Relaxed structures from a DFT study of interstitial Pd in C (Fd-3m)

They can include metastable forms and reference structures, such as a clean host or a free molecule. Learned potentials proposed many of the starting structures, and made any amorphous part.

A periodic cell (C128Pd, charge +2), relaxed in r2SCAN with forces of up to 0.65 eV/Å left:
129
Lattice="7.1195 -7.1195 0 7.1195 0 7.1195 0 -7.1195 7.1195" pbc="T T T"
C 3.094 -2.233 1.327
C 1.304 -0.445 1.323
C 6.691 -5.769 1.369
C 4.898 -3.985 1.363
C 7.54 -8.457 2.223
C 5.787 -6.668 2.237
C 4.005 -4.892 2.236
C 2.21 -3.118 2.231
C 2.914 -0.542 3.017
C 6.671 -7.558 3.121
C 4.897 -5.781 3.123
C 8.451 -5.785 3.127
C 3.109 -4.012 3.115
C 6.687 -4.007 3.124
C 4.914 -2.29 3.072
C 1.305 -2.236 3.115
C 7.579 -10.208 4.017
C 9.284 -8.49 3.994
C 5.786 -8.442 4.011
C 4.006 -6.67 4.009
C 7.561 -6.668 4.011
C 2.227 -4.893 4.01
C 5.788 -4.894 4.01
C 3.999 -3.138 3.993
C 4.752 -0.749 4.626
C 6.691 -9.31 4.909
C 4.897 -7.556 4.898
C 8.45 -7.553 4.894
C 3.117 -5.782 4.897
C 6.676 -5.779 4.9
C 1.35 -3.989 4.904
C 4.896 -4.009 4.894
C 8.441 -3.979 4.912
C 3.077 -2.264 4.88
C 6.694 -2.24 4.893
C 10.069 -5.601 5.079
C 11.093 -8.508 5.732
C 7.627 -11.956 5.843
C 5.807 -10.158 5.84
C 9.344 -10.239 5.788
C 4.004 -8.444 5.786
C 7.579 -8.433 5.792
C 2.226 -6.669 5.786
C 5.788 -6.669 5.785
C 9.336 -6.66 5.801
C 4.006 -4.895 5.784
C 7.559 -4.886 5.793
C 5.787 -3.118 5.78
C 6.695 -11.087 6.712
C 4.897 -9.316 6.694
C 8.472 -9.332 6.677
C 3.109 -7.565 6.666
C 6.687 -7.554 6.672
C 10.26 -7.551 6.655
C 1.351 -5.775 6.691
C 4.896 -5.786 6.669
C 8.441 -5.767 6.699
C 3.121 -4.005 6.675
C 6.668 -4.002 6.677
C 4.895 -2.227 6.656
C 8.436 -2.208 6.678
C 6.698 -0.456 6.712
C 12.052 -5.726 6.835
C 10.191 -3.916 6.762
C 5.802 -8.46 7.545
C 3.998 -6.687 7.54
C 7.579 -13.781 7.59
C 5.807 -11.959 7.641
C 9.345 -12.011 7.561
C 4.004 -10.201 7.598
C 7.59 -10.213 7.584
C 11.13 -10.236 7.561
C 12.891 -8.454 7.569
C 2.209 -8.448 7.561
C 9.367 -8.445 7.559
C 7.578 -6.669 7.563
C 11.133 -6.669 7.594
C 5.787 -4.899 7.561
C 9.326 -4.876 7.598
C 7.551 -3.111 7.568
C 4.914 -7.607 8.388
C 3.079 -5.799 8.415
C 6.695 -5.785 8.438
C 8.472 -11.121 8.466
C 6.692 -9.34 8.458
C 10.25 -9.343 8.455
C 8.474 -7.559 8.451
C 12.017 -7.564 8.469
C 10.231 -5.777 8.47
C 4.894 -4.022 8.451
C 8.437 -4.001 8.47
C 6.656 -2.226 8.453
C 9.283 -13.804 9.307
C 11.094 -12.066 9.291
C 5.803 -10.252 9.339
C 12.891 -10.231 9.345
C 4.022 -8.521 9.277
C 7.593 -8.457 9.341
C 11.127 -8.45 9.35
C 5.841 -6.726 9.252
C 7.58 -12.007 9.366
C 9.366 -10.238 9.353
C 9.348 -6.67 9.351
C 7.561 -4.894 9.352
C 4.752 -6.053 9.929
C 10.26 -11.143 10.247
C 8.473 -9.347 10.239
C 12.017 -9.331 10.235
C 6.696 -7.579 10.219
C 10.239 -7.559 10.239
C 8.46 -5.78 10.237
C 6.698 -3.968 10.224
C 4.058 -7.165 10.633
C 9.336 -11.998 11.139
C 7.577 -10.235 11.129
C 11.133 -10.206 11.129
C 5.841 -8.545 11.073
C 9.349 -8.448 11.128
C 7.584 -6.669 11.131
C 13.105 -11.767 11.261
Pd 11.882 -13.108 11.812
C 10.23 -9.33 12.021
C 8.46 -7.562 12.018
C 12.051 -10.965 12.074
C 6.803 -5.735 12.064
C 9.324 -10.201 12.923
C 7.561 -8.447 12.904
C 11.043 -11.852 13.063
C 13.106 -13.657 13.153

A periodic cell (C128Pd, charge +4), relaxed in r2SCAN with forces of up to 0.37 eV/Å left:
129
Lattice="7.1195 -7.1195 0 7.1195 0 7.1195 0 -7.1195 7.1195" pbc="T T T"
C 3.084 -2.232 1.328
C 1.29 -0.454 1.311
C 6.687 -5.769 1.368
C 4.893 -3.986 1.357
C 7.532 -8.46 2.22
C 5.784 -6.668 2.237
C 4.006 -4.893 2.233
C 2.207 -3.122 2.232
C 2.884 -0.546 3.016
C 6.666 -7.56 3.119
C 4.897 -5.78 3.122
C 8.44 -5.786 3.123
C 3.111 -4.012 3.114
C 6.684 -4.007 3.123
C 4.907 -2.293 3.067
C 1.29 -2.248 3.106
C 7.58 -10.209 4.048
C 9.27 -8.498 3.998
C 5.784 -8.442 4.01
C 4.01 -6.671 4.008
C 7.554 -6.67 4.009
C 2.236 -4.891 4.011
C 5.789 -4.894 4.008
C 4.001 -3.136 3.992
C 4.737 -0.743 4.588
C 6.686 -9.311 4.911
C 4.897 -7.558 4.898
C 8.44 -7.555 4.893
C 3.124 -5.782 4.897
C 6.672 -5.781 4.899
C 1.369 -3.982 4.911
C 4.897 -4.01 4.89
C 8.431 -3.976 4.914
C 3.082 -2.256 4.875
C 6.689 -2.239 4.891
C 10.028 -5.597 5.082
C 11.103 -8.489 5.732
C 5.822 -10.164 5.847
C 9.359 -10.227 5.794
C 4.006 -8.447 5.786
C 7.578 -8.433 5.798
C 2.236 -6.669 5.787
C 5.788 -6.671 5.785
C 9.324 -6.667 5.801
C 4.012 -4.895 5.785
C 7.552 -4.886 5.792
C 5.786 -3.119 5.777
C 7.667 -11.94 5.86
C 6.712 -11.083 6.716
C 4.892 -9.323 6.692
C 8.474 -9.329 6.679
C 3.109 -7.567 6.666
C 6.684 -7.556 6.673
C 10.253 -7.549 6.657
C 1.369 -5.771 6.697
C 4.897 -5.788 6.669
C 8.431 -5.763 6.702
C 3.128 -4.004 6.675
C 6.664 -4.002 6.677
C 4.894 -2.227 6.651
C 8.434 -2.21 6.678
C 6.674 -0.475 6.679
C 12.042 -5.747 6.828
C 10.185 -3.914 6.764
C 5.81 -8.462 7.547
C 4 -6.689 7.541
C 7.58 -13.752 7.589
C 5.821 -11.953 7.635
C 9.36 -12.005 7.572
C 4.001 -10.202 7.597
C 7.598 -10.208 7.591
C 11.13 -10.235 7.562
C 12.887 -8.455 7.565
C 2.207 -8.448 7.557
C 9.368 -8.445 7.562
C 7.576 -6.672 7.567
C 11.13 -6.677 7.597
C 5.786 -4.901 7.561
C 9.323 -4.881 7.599
C 7.548 -3.112 7.567
C 4.906 -7.613 8.385
C 3.082 -5.806 8.421
C 6.689 -5.788 8.438
C 6.653 -2.229 8.449
C 8.475 -11.119 8.469
C 6.696 -9.338 8.46
C 10.252 -9.343 8.455
C 8.474 -7.558 8.452
C 12.017 -7.567 8.469
C 10.232 -5.778 8.471
C 4.893 -4.027 8.451
C 8.435 -4 8.469
C 9.271 -13.801 9.3
C 11.104 -12.066 9.31
C 5.81 -10.251 9.337
C 12.887 -10.233 9.342
C 4.025 -8.524 9.274
C 7.599 -8.456 9.343
C 11.128 -8.449 9.349
C 5.85 -6.727 9.263
C 7.57 -4.902 9.35
C 7.579 -12.001 9.365
C 9.368 -10.236 9.353
C 9.353 -6.672 9.35
C 4.734 -6.096 9.929
C 10.253 -11.141 10.248
C 8.474 -9.346 10.24
C 12.016 -9.33 10.23
C 6.704 -7.577 10.222
C 10.242 -7.559 10.239
C 8.468 -5.779 10.238
C 6.673 -3.999 10.203
C 4.037 -7.181 10.619
C 9.324 -11.997 11.131
C 7.576 -10.232 11.126
C 11.13 -10.201 11.122
C 5.85 -8.535 11.072
C 9.353 -8.448 11.126
C 7.6 -6.665 11.134
C 13.16 -11.743 11.306
Pd 11.878 -13.079 11.826
C 12.043 -10.97 12.049
C 10.23 -9.328 12.02
C 8.468 -7.561 12.019
C 6.845 -5.714 12.086
C 9.323 -10.2 12.918
C 7.569 -8.448 12.897
C 11.015 -11.864 13.061
C 13.154 -13.615 13.169

A periodic cell (C128Pd, charge -2), relaxed in r2SCAN with forces of up to 0.34 eV/Å left:
129
Lattice="7.1195 -7.1195 0 7.1195 0 7.1195 0 -7.1195 7.1195" pbc="T T T"
C 6.672 -5.784 1.333
C 4.893 -4.008 1.339
C 3.132 -2.223 1.333
C 1.351 -0.433 1.335
C 7.579 -8.444 2.217
C 5.786 -6.679 2.225
C 4.003 -4.9 2.233
C 2.235 -3.112 2.22
C 6.683 -7.557 3.113
C 4.899 -5.787 3.117
C 8.443 -5.792 3.119
C 3.123 -4.007 3.116
C 6.674 -4.01 3.118
C 1.351 -2.225 3.11
C 4.892 -2.23 3.117
C 3.071 -0.51 3.124
C 7.619 -10.19 3.984
C 9.313 -8.496 3.998
C 5.798 -8.433 3.998
C 4.01 -6.676 4.008
C 7.557 -6.686 4.011
C 2.233 -4.895 4.005
C 5.786 -4.901 4.009
C 4.003 -3.125 4.009
C 10.848 -7.012 4.219
C 6.714 -9.308 4.904
C 4.904 -7.561 4.895
C 8.412 -7.611 4.917
C 3.122 -5.786 4.896
C 6.676 -5.79 4.9
C 1.351 -3.999 4.891
C 4.899 -4.009 4.897
C 8.444 -4.009 4.901
C 3.107 -2.255 4.907
C 6.672 -2.224 4.893
C 4.839 -0.553 4.948
C 9.96 -5.935 5.045
C 7.587 -12.013 5.786
C 5.835 -10.173 5.774
C 9.343 -10.25 5.791
C 4.015 -8.456 5.787
C 7.559 -8.459 5.791
C 11.116 -8.523 5.839
C 2.233 -6.677 5.786
C 5.785 -6.678 5.788
C 4.009 -4.899 5.786
C 7.558 -4.902 5.795
C 5.786 -3.117 5.787
C 9.207 -6.767 5.875
C 10.848 -5.111 6.118
C 6.664 -11.129 6.666
C 8.448 -9.361 6.686
C 4.906 -9.346 6.678
C 3.127 -7.565 6.674
C 6.674 -7.572 6.681
C 10.206 -7.614 6.723
C 1.348 -5.783 6.679
C 4.904 -5.785 6.671
C 8.414 -5.808 6.721
C 3.121 -4.01 6.678
C 6.683 -4.004 6.666
C 10.192 -4.015 6.737
C 4.892 -2.244 6.694
C 8.47 -2.226 6.662
C 6.685 -0.449 6.677
C 11.958 -5.841 6.779
C 5.799 -4.889 7.543
C 7.57 -13.794 7.565
C 5.764 -12.026 7.569
C 9.353 -12.022 7.571
C 7.556 -10.252 7.571
C 4.002 -10.236 7.568
C 11.135 -10.227 7.555
C 2.234 -8.453 7.562
C 5.777 -8.461 7.569
C 9.333 -8.487 7.596
C 12.909 -8.451 7.561
C 4.015 -6.678 7.565
C 7.559 -6.681 7.567
C 11.117 -6.73 7.631
C 9.315 -4.888 7.605
C 7.579 -3.108 7.554
C 6.714 -5.796 8.418
C 4.907 -3.962 8.401
C 6.692 -2.2 8.429
C 8.457 -11.133 8.461
C 6.671 -9.352 8.461
C 10.239 -9.358 8.466
C 4.907 -7.568 8.455
C 8.447 -7.576 8.469
C 12.01 -7.585 8.473
C 3.138 -5.78 8.452
C 10.227 -5.798 8.483
C 8.469 -4.002 8.454
C 7.56 -12.024 9.346
C 11.178 -11.974 9.259
C 5.779 -10.24 9.35
C 12.94 -10.191 9.299
C 4.003 -8.457 9.344
C 11.134 -8.447 9.336
C 5.835 -6.664 9.284
C 7.616 -4.875 9.3
C 9.361 -13.794 9.356
C 9.346 -10.245 9.355
C 7.557 -8.462 9.361
C 9.343 -6.682 9.359
C 5.162 -5.578 9.908
C 6.826 -3.907 10.137
C 10.265 -11.126 10.236
C 8.457 -9.353 10.244
C 12.027 -9.291 10.19
C 6.665 -7.557 10.238
C 10.242 -7.568 10.238
C 8.47 -5.782 10.227
C 13.183 -11.839 10.954
C 7.559 -10.237 11.133
C 11.179 -10.149 11.083
C 5.765 -8.461 11.134
C 9.353 -8.461 11.13
C 7.587 -6.676 11.122
C 9.281 -12.047 11.157
Pd 11.634 -12.502 11.607
C 12.282 -10.8 11.809
C 10.257 -9.343 12.01
C 8.468 -7.57 12.01
C 6.769 -5.761 11.99
C 12.89 -13.816 12.922
C 9.361 -10.246 12.904
C 7.57 -8.455 12.902

A periodic cell (C128Pd, charge +3, net moment 1 μB), relaxed in r2SCAN with forces of up to 0.48 eV/Å left:
129
Lattice="7.1195 -7.1195 0 7.1195 0 7.1195 0 -7.1195 7.1195" pbc="T T T"
C 3.089 -2.233 1.326
C 1.298 -0.449 1.318
C 6.689 -5.77 1.367
C 4.896 -3.988 1.358
C 7.537 -8.458 2.221
C 5.785 -6.669 2.237
C 4.006 -4.893 2.234
C 2.209 -3.12 2.232
C 2.897 -0.543 3.017
C 6.669 -7.559 3.12
C 4.897 -5.781 3.122
C 8.444 -5.786 3.125
C 3.111 -4.012 3.114
C 6.685 -4.006 3.123
C 4.911 -2.291 3.069
C 1.299 -2.241 3.111
C 7.581 -10.208 4.028
C 9.277 -8.494 3.996
C 5.785 -8.442 4.011
C 4.008 -6.67 4.009
C 7.556 -6.668 4.011
C 2.232 -4.891 4.011
C 5.787 -4.894 4.008
C 4 -3.137 3.992
C 4.743 -0.744 4.602
C 6.689 -9.312 4.909
C 4.897 -7.557 4.898
C 8.444 -7.554 4.893
C 3.12 -5.781 4.898
C 6.672 -5.779 4.9
C 1.361 -3.984 4.908
C 4.896 -4.009 4.892
C 8.433 -3.976 4.914
C 3.081 -2.258 4.876
C 6.692 -2.239 4.893
C 10.042 -5.597 5.083
C 11.099 -8.495 5.733
C 5.813 -10.166 5.84
C 9.354 -10.231 5.79
C 4.006 -8.445 5.786
C 7.577 -8.433 5.793
C 2.232 -6.668 5.788
C 5.787 -6.671 5.785
C 9.327 -6.663 5.801
C 4.009 -4.894 5.785
C 7.554 -4.886 5.793
C 5.786 -3.118 5.779
C 7.65 -11.948 5.851
C 6.704 -11.086 6.713
C 4.896 -9.321 6.691
C 8.473 -9.33 6.677
C 3.11 -7.566 6.666
C 6.685 -7.556 6.673
C 10.255 -7.549 6.656
C 1.361 -5.772 6.695
C 4.896 -5.787 6.669
C 8.434 -5.765 6.703
C 3.124 -4.004 6.676
C 6.665 -4.001 6.678
C 4.895 -2.226 6.654
C 8.436 -2.208 6.679
C 6.691 -0.465 6.699
C 12.043 -5.739 6.825
C 10.184 -3.913 6.766
C 5.806 -8.462 7.546
C 3.999 -6.688 7.541
C 7.58 -13.77 7.589
C 5.814 -11.959 7.633
C 9.354 -12.008 7.568
C 4.005 -10.202 7.597
C 7.595 -10.211 7.587
C 11.13 -10.236 7.562
C 12.889 -8.454 7.566
C 2.209 -8.447 7.559
C 9.367 -8.446 7.56
C 7.576 -6.671 7.566
C 11.132 -6.674 7.594
C 5.786 -4.9 7.561
C 9.323 -4.879 7.6
C 7.55 -3.112 7.567
C 4.911 -7.61 8.387
C 3.081 -5.803 8.421
C 6.692 -5.786 8.44
C 8.472 -11.121 8.468
C 6.694 -9.34 8.459
C 10.251 -9.343 8.455
C 8.475 -7.559 8.451
C 12.017 -7.565 8.469
C 10.232 -5.778 8.47
C 4.894 -4.025 8.453
C 8.436 -4 8.471
C 6.656 -2.227 8.452
C 9.277 -13.803 9.304
C 11.099 -12.066 9.303
C 5.806 -10.252 9.336
C 12.889 -10.233 9.344
C 4.024 -8.523 9.275
C 7.597 -8.457 9.342
C 11.128 -8.45 9.349
C 5.847 -6.727 9.259
C 7.578 -12.005 9.365
C 9.367 -10.238 9.352
C 9.351 -6.671 9.351
C 7.566 -4.899 9.35
C 4.742 -6.079 9.932
C 10.255 -11.143 10.249
C 8.474 -9.347 10.239
C 12.017 -9.331 10.233
C 6.702 -7.577 10.221
C 10.241 -7.559 10.239
C 8.465 -5.779 10.238
C 6.693 -3.979 10.215
C 4.047 -7.175 10.623
C 9.327 -11.997 11.136
C 7.576 -10.233 11.127
C 11.131 -10.204 11.125
C 5.847 -8.539 11.072
C 9.351 -8.448 11.127
C 7.593 -6.666 11.133
C 13.141 -11.759 11.285
Pd 11.869 -13.09 11.823
C 10.231 -9.328 12.02
C 8.466 -7.561 12.019
C 12.043 -10.973 12.06
C 6.824 -5.724 12.075
C 9.323 -10.199 12.92
C 7.566 -8.448 12.9
C 11.023 -11.856 13.064
C 13.138 -13.634 13.157

A periodic cell (C128Pd, charge +2, net moment 2 μB), relaxed in r2SCAN with forces of up to 0.40 eV/Å left:
129
Lattice="7.1195 -7.1195 0 7.1195 0 7.1195 0 -7.1195 7.1195" pbc="T T T"
C 6.68 -5.752 1.335
C 4.875 -3.981 1.334
C 1.516 -1.257 1.73
C 2.713 -1.988 1.994
C 5.811 -6.683 2.208
C 3.997 -4.889 2.221
C 7.457 -8.719 2.364
C 2.146 -3.217 2.42
C 6.699 -7.599 3.1
C 4.915 -5.776 3.09
C 8.467 -5.737 3.111
C 6.661 -3.985 3.097
C 4.879 -2.211 3.138
C 3.114 -4.041 3.164
C 3.122 -0.351 3.202
C 1.222 -2.376 3.335
C 5.803 -8.46 3.988
C 4.023 -6.654 3.968
C 7.59 -6.687 3.981
C 2.226 -4.904 4.019
C 5.791 -4.886 3.99
C 3.998 -3.112 4.024
C 7.501 -10.319 4.128
C 9.305 -8.451 4.091
C 4.951 -7.542 4.824
C 8.437 -4.03 4.842
C 6.655 -9.355 4.93
C 8.444 -7.554 4.932
C 6.692 -5.787 4.865
C 10.231 -5.77 4.912
C 3.131 -5.745 4.854
C 1.329 -4.035 4.943
C 4.902 -3.992 4.888
C 3.114 -2.216 4.925
C 6.652 -2.224 4.87
C 4.902 -0.437 4.92
C 4.067 -8.406 5.679
C 2.242 -6.607 5.726
C 7.568 -12.015 5.801
C 5.789 -10.24 5.782
C 9.341 -10.228 5.803
C 7.549 -8.451 5.806
C 11.129 -8.447 5.803
C 5.809 -6.662 5.758
C 9.343 -6.664 5.803
C 4.019 -4.867 5.771
C 7.566 -4.907 5.765
C 5.783 -3.112 5.781
C 3.335 -7.282 6.408
C 8.274 -2.397 6.504
C 4.92 -9.335 6.642
C 1.357 -5.733 6.649
C 4.944 -5.741 6.649
C 6.675 -11.117 6.684
C 8.452 -9.333 6.686
C 6.668 -7.554 6.678
C 10.237 -7.557 6.687
C 8.451 -5.78 6.683
C 12.019 -5.787 6.684
C 3.129 -3.977 6.67
C 6.661 -4.036 6.654
C 10.223 -4.029 6.651
C 4.906 -2.217 6.681
C 6.705 -0.452 6.706
Pd 2.623 -8.729 7.341
C 4.099 -10.331 7.421
C 7.589 -13.718 7.546
C 4.054 -6.594 7.532
C 5.786 -12.008 7.562
C 9.367 -11.965 7.556
C 7.559 -10.218 7.569
C 11.135 -10.221 7.566
C 12.918 -8.463 7.586
C 5.771 -8.448 7.565
C 9.344 -8.446 7.572
C 7.557 -6.67 7.569
C 11.129 -6.673 7.572
C 5.795 -4.888 7.561
C 9.344 -4.895 7.577
C 7.529 -3.163 7.562
C 4.867 -7.559 8.449
C 1.517 -7.157 8.373
C 3.193 -5.678 8.444
C 8.459 -11.097 8.45
C 6.663 -9.33 8.454
C 10.242 -9.333 8.452
C 8.451 -7.557 8.454
C 12.027 -7.565 8.455
C 6.666 -5.79 8.458
C 10.236 -5.784 8.458
C 4.903 -4 8.457
C 8.442 -4.027 8.482
C 6.619 -2.313 8.472
C 7.565 -11.983 9.339
C 11.16 -11.97 9.343
C 5.762 -10.206 9.339
C 9.348 -10.217 9.339
C 7.556 -8.444 9.341
C 11.13 -8.449 9.341
C 5.768 -6.675 9.349
C 9.342 -6.672 9.344
C 9.463 -13.611 9.353
C 12.875 -10.276 9.352
C 7.547 -4.915 9.361
C 3.975 -8.403 9.462
C 10.245 -11.106 10.227
C 8.45 -9.333 10.22
C 12.016 -9.348 10.227
C 6.665 -7.562 10.234
C 10.243 -7.554 10.22
C 4.894 -5.776 10.248
C 8.454 -5.792 10.242
C 6.651 -4.039 10.268
C 9.352 -12.002 11.115
C 12.896 -12.034 11.139
C 7.552 -10.225 11.1
C 11.126 -10.228 11.113
C 5.776 -8.445 11.13
C 9.343 -8.443 11.101
C 7.561 -6.679 11.127
C 11.135 -13.758 11.174
C 12.01 -11.126 12.015
C 10.234 -9.331 11.966
C 8.467 -7.559 12.002
C 6.68 -5.793 12.031
C 9.314 -10.28 12.832
C 12.921 -13.801 12.927
C 11.129 -12.028 12.898
C 7.55 -8.457 12.886

A periodic cell (C128Pd, charge +1, net moment 1 μB), relaxed in r2SCAN with forces of up to 0.49 eV/Å left:
129
Lattice="7.1195 -7.1195 0 7.1195 0 7.1195 0 -7.1195 7.1195" pbc="T T T"
C 6.702 -5.782 1.32
C 1.345 -0.462 1.325
C 4.04 -3.796 1.64
C 3.185 -2.432 1.738
C 7.543 -8.44 2.215
C 5.754 -6.632 2.195
C 3.705 -4.958 2.309
C 2.102 -3.147 2.369
C 6.657 -7.53 3.084
C 8.454 -5.782 3.09
C 4.83 -5.732 3.072
C 6.7 -3.968 3.094
C 1.274 -2.21 3.145
C 3.111 -0.442 3.125
C 4.942 -2.206 3.151
C 2.948 -4.062 3.273
C 7.542 -10.22 4.005
C 5.782 -8.419 3.963
C 9.326 -8.445 4.008
C 7.549 -6.653 3.979
C 3.98 -6.633 3.973
C 5.747 -4.848 3.958
C 3.981 -3.128 4.033
C 2.136 -4.923 4.096
C 6.707 -9.317 4.839
C 4.893 -7.489 4.819
C 8.405 -4.005 4.839
C 8.447 -7.548 4.877
C 3.087 -5.786 4.915
C 6.647 -5.752 4.851
C 10.216 -5.809 4.857
C 1.296 -4 4.928
C 4.878 -3.994 4.896
C 3.106 -2.214 4.9
C 6.669 -2.215 4.9
C 4.886 -0.431 4.906
C 5.856 -10.188 5.723
C 4.043 -8.358 5.702
C 5.777 -6.628 5.749
C 7.557 -12.001 5.794
C 9.336 -10.223 5.787
C 7.578 -8.425 5.762
C 11.11 -8.439 5.787
C 2.213 -6.673 5.791
C 9.32 -6.672 5.769
C 3.989 -4.889 5.787
C 7.521 -4.883 5.752
C 5.768 -3.103 5.784
C 5.221 -9.043 6.409
C 9.985 -4.235 6.505
C 6.72 -11.098 6.647
C 6.708 -7.494 6.648
C 8.389 -5.799 6.649
C 8.47 -9.319 6.662
C 3.112 -7.549 6.667
C 10.223 -7.545 6.671
C 1.333 -5.78 6.679
C 4.884 -5.772 6.667
C 11.992 -5.755 6.699
C 3.109 -3.995 6.674
C 6.651 -3.996 6.667
C 4.881 -2.211 6.673
C 8.418 -2.229 6.667
C 6.662 -0.435 6.679
Pd 3.9 -10.011 7.169
C 2.19 -8.453 7.519
C 5.863 -8.368 7.544
C 7.569 -13.798 7.563
C 5.861 -11.998 7.551
C 9.344 -12.008 7.562
C 7.603 -10.198 7.552
C 11.113 -10.221 7.561
C 9.341 -8.433 7.559
C 12.884 -8.439 7.562
C 3.997 -6.673 7.562
C 7.548 -6.651 7.554
C 11.092 -6.654 7.58
C 5.765 -4.885 7.56
C 9.242 -4.947 7.556
C 7.533 -3.108 7.569
C 8.468 -11.108 8.445
C 5.298 -10.938 8.36
C 10.229 -9.327 8.448
C 6.773 -9.249 8.444
C 4.884 -7.567 8.449
C 11.994 -7.542 8.448
C 4.88 -3.995 8.449
C 8.442 -7.548 8.453
C 3.112 -5.784 8.45
C 6.649 -5.778 8.452
C 10.111 -5.839 8.465
C 8.399 -4.007 8.471
C 6.651 -2.211 8.452
C 9.346 -13.803 9.332
C 7.576 -12.002 9.33
C 11.114 -12.009 9.338
C 9.345 -10.219 9.338
C 12.883 -10.223 9.339
C 5.946 -10.102 9.325
C 7.595 -8.405 9.341
C 11.11 -8.437 9.336
C 5.766 -6.671 9.347
C 9.28 -6.696 9.348
C 4.024 -8.463 9.427
C 7.52 -4.897 9.355
C 10.228 -11.117 10.222
C 8.46 -9.324 10.228
C 12.004 -9.324 10.218
C 6.666 -7.553 10.242
C 10.214 -7.553 10.226
C 4.88 -5.78 10.233
C 6.647 -3.994 10.238
C 8.403 -5.793 10.26
C 11.112 -13.796 11.118
C 9.329 -12.014 11.096
C 12.881 -12.005 11.128
C 7.554 -10.217 11.107
C 11.117 -10.222 11.107
C 9.334 -8.442 11.123
C 7.53 -6.672 11.14
C 5.79 -8.441 11.152
C 11.998 -11.1 12.005
C 10.236 -9.338 11.984
C 8.44 -7.561 12.022
C 6.652 -5.769 12.029
C 12.884 -13.775 12.922
C 11.083 -12.048 12.876
C 9.258 -10.265 12.851
C 7.542 -8.449 12.904

A periodic cell (C128Pd, charge -1, net moment 1 μB), relaxed in r2SCAN with forces of up to 0.43 eV/Å left:
129
Lattice="7.1195 -7.1195 0 7.1195 0 7.1195 0 -7.1195 7.1195" pbc="T T T"
C 1.338 -0.45 1.337
C 6.681 -5.78 1.357
C 4.909 -3.999 1.363
C 3.128 -2.22 1.352
C 7.554 -8.435 2.239
C 5.759 -6.661 2.228
C 3.991 -4.885 2.249
C 2.216 -3.07 2.277
C 6.664 -7.566 3.097
C 4.844 -5.779 3.109
C 8.485 -5.785 3.106
C 3.104 -3.987 3.141
C 6.635 -3.997 3.118
C 1.336 -2.208 3.127
C 4.895 -2.223 3.122
C 3.149 -0.463 3.085
C 7.564 -10.215 4.026
C 9.346 -8.473 3.973
C 5.78 -8.447 4.019
C 3.978 -6.679 4.024
C 7.55 -6.696 3.966
C 2.216 -4.885 4.03
C 5.715 -4.916 3.975
C 3.99 -3.106 4.021
C 6.501 -5.943 4.738
C 10.467 -5.902 4.734
C 8.475 -7.602 4.815
C 6.684 -9.323 4.914
C 4.869 -7.582 4.918
C 3.101 -5.782 4.917
C 1.332 -3.99 4.916
C 4.854 -3.99 4.914
C 3.105 -2.213 4.898
C 6.621 -2.207 4.904
C 4.926 -0.458 4.888
C 9.136 -4.397 5.124
C 9.504 -6.774 5.519
Pd 7.435 -4.52 5.621
C 7.567 -12.008 5.803
C 5.801 -10.22 5.802
C 9.337 -10.218 5.8
C 4.006 -8.462 5.799
C 7.586 -8.423 5.787
C 11.098 -8.424 5.794
C 2.217 -6.68 5.803
C 5.756 -6.683 5.778
C 3.983 -4.883 5.803
C 5.665 -3.029 5.846
C 8.905 -5.606 5.877
C 10.221 -7.529 6.642
C 6.685 -11.114 6.694
C 4.919 -9.33 6.699
C 8.452 -9.322 6.686
C 3.114 -7.571 6.686
C 6.703 -7.517 6.678
C 1.334 -5.784 6.692
C 4.884 -5.768 6.688
C 12.052 -5.79 6.695
C 3.097 -3.99 6.695
C 8.451 -2.255 6.682
C 4.812 -2.157 6.693
C 6.677 -0.45 6.693
C 10.329 -3.991 6.784
C 6.389 -3.775 6.912
C 8.355 -5.574 7.083
C 7.564 -13.794 7.579
C 5.801 -12.009 7.589
C 9.336 -12.008 7.58
C 4.053 -10.224 7.616
C 7.568 -10.22 7.582
C 11.081 -10.206 7.592
C 2.225 -8.468 7.569
C 5.811 -8.429 7.569
C 9.323 -8.416 7.567
C 12.87 -8.423 7.585
C 4.004 -6.671 7.566
C 11.096 -6.638 7.564
C 5.714 -4.854 7.629
C 7.514 -3.059 7.64
C 7.556 -6.642 7.654
C 9.348 -4.781 7.762
C 8.454 -11.115 8.474
C 6.681 -9.334 8.472
C 10.203 -9.321 8.475
C 4.911 -7.553 8.455
C 8.444 -7.556 8.497
C 11.985 -7.54 8.464
C 3.12 -5.781 8.456
C 6.647 -5.759 8.5
C 10.227 -5.754 8.511
C 4.85 -3.994 8.498
C 6.656 -2.172 8.501
C 8.445 -3.919 8.562
C 9.354 -13.803 9.333
C 11.136 -12.006 9.342
C 5.777 -10.236 9.349
C 4.017 -8.458 9.333
C 5.805 -6.661 9.348
C 7.568 -12.002 9.368
C 9.333 -10.233 9.375
C 12.889 -10.216 9.373
C 7.571 -8.461 9.379
C 11.105 -8.444 9.363
C 9.337 -6.671 9.385
C 7.552 -4.865 9.394
C 10.287 -11.126 10.207
C 4.947 -5.791 10.208
C 8.427 -9.377 10.291
C 12.014 -9.332 10.255
C 6.68 -7.565 10.253
C 10.215 -7.575 10.268
C 8.447 -5.775 10.266
C 6.671 -3.984 10.267
C 11.256 -13.856 11.042
C 9.555 -12.095 11.03
C 12.922 -12.012 11.136
C 7.431 -10.217 11.127
C 11.146 -10.235 11.134
C 5.78 -8.449 11.142
C 7.568 -6.678 11.148
C 9.333 -8.484 11.163
C 12.047 -11.122 12.032
C 10.261 -9.361 12.045
C 8.45 -7.579 12.039
C 6.686 -5.785 12.033
C 12.923 -13.805 12.918
C 11.215 -12.049 12.915
C 7.555 -8.474 12.917
C 9.482 -10.276 12.966
